Calculated properties

crystal	space group	system	functional	result	measured
WRu2Pt	P4/mmm, no. 123	-	DFT (r2SCAN)	lattice constant a 3.905 Å; lattice constant c 3.784 Å	-
Nb2VRh	P42/mmc	Zr substituting for V, 1 in 8	DFT (r2SCAN)	lattice constant a 5.075 Å; lattice constant c 5.024 Å; mean distance from the doped site to its 14 nearest neighbours 3.000 Å; change in volume per atom 1.571 %	-
YScN2	Pmm2, no. 25	substitutional C on the N site (C_N) (site 6 of 8), site fraction 1/16	DFT (r2SCAN)	lattice constant a 4.738 Å; lattice constant b 4.709 Å; lattice constant c 9.479 Å; mean distance from the doped site to its 6 nearest neighbours 2.383 Å; change in volume per atom 0.708 %	-
Ga3AlP2Sb2	Amm2, no. 38	-	DFT (r2SCAN)	lattice constant a 4.097 Å; lattice constant b 8.191 Å; lattice constant c 11.64 Å	-
TiRu2Ni2Al3	Cm, no. 8	-	DFT (r2SCAN)	lattice constant a 5.755 Å; lattice constant b 11.88 Å; lattice constant c 3.021 Å	-
ZrTaSn2S8	P2/m, no. 10	-	r2SCAN+D3(BJ)	lattice constant a 6.220 Å; lattice constant b 3.579 Å; lattice constant c 11.78 Å	-
Ti10Ga3As3	P-62m, no. 189	substitutional vanadium on the Ti site (next to 2 As, 3 Ga and 10 Ti), site fraction 1/20	DFT (r2SCAN)	lattice constant a 7.545 Å; lattice constant c 5.184 Å; mean distance from the doped site to its 15 nearest neighbours 3.013 Å; change in volume per atom -0.382 %	-
La2PtN2	I4/mmm	P substituting for N, 1 in 10	DFT (r2SCAN)	lattice constant a 3.800 Å; lattice constant c 12.90 Å; mean distance from the doped site to its nearest neighbour 2.251 Å; change in volume per atom 4.279 %	-
MgGa2SnN4	I-42m, no. 121	substitutional Nb on the Sn site (Nb_Sn), site fraction 1/4	DFT (r2SCAN)	lattice constant a 4.658 Å; lattice constant c 9.337 Å; mean distance from the doped site to its 4 nearest neighbours 1.967 Å; change in volume per atom 0.452 %	-
V3W4C2N5	P3m1	Si substituting for C (site 1 of 2), 16.7% Si	DFT (r2SCAN)	lattice constant a 2.859 Å; lattice constant c 19.45 Å; mean distance from the doped site to its 6 nearest neighbours 2.305 Å; change in volume per atom 2.273 %	-
Hf2TiMoN2	Amm2, no. 38	substitutional C on the N site (C_N) (next to 4 Hf, 1 Mo and 1 Ti), site fraction 1/8	DFT (r2SCAN)	lattice constant a 3.172 Å; lattice constant b 7.506 Å; lattice constant c 6.956 Å; mean distance from the doped site to its 6 nearest neighbours 2.194 Å; change in volume per atom 0.613 %	-
Sc9Ga3O2	P-3m1, no. 164	substitutional Pb on the Ga site (Pb_Ga) (site 2 of 2), site fraction 1/6	DFT (r2SCAN)	lattice constant a 6.199 Å; lattice constant c 7.586 Å; mean distance from the doped site to its 12 nearest neighbours 3.134 Å; change in volume per atom 1.625 %	-
Ba2Pt5Au5	Pmmm, no. 47	substitutional Cu on the Au site (Cu_Au) (6-fold site), site fraction 1/10	DFT (r2SCAN)	lattice constant a 4.439 Å; lattice constant b 5.612 Å; lattice constant c 9.809 Å; mean distance from the doped site to its 6 nearest neighbours 2.679 Å; change in volume per atom -1.199 %	-
Mn6BGe2	P-62m, no. 189	-	DFT (r2SCAN)	lattice constant a 6.466 Å; lattice constant c 3.177 Å	-
monoclinic Pt3Si	-	-	DFT (r2SCAN)	lattice constant a 7.688 Å; lattice constant b 7.857 Å; lattice constant c 5.387 Å	a = 7.724, b = 7.767, c = 5.39 Å (on the paper's own axes)
Y2BiO2	Fmmm, no. 69	-	DFT (r2SCAN)	lattice constant a 5.470 Å; lattice constant b 5.472 Å; lattice constant c 13.48 Å; density 6.893 g/cm³; mean distance to the nearest neighbour 2.491 Å; mean distance from Bi to its 20 nearest neighbours 3.750 Å	-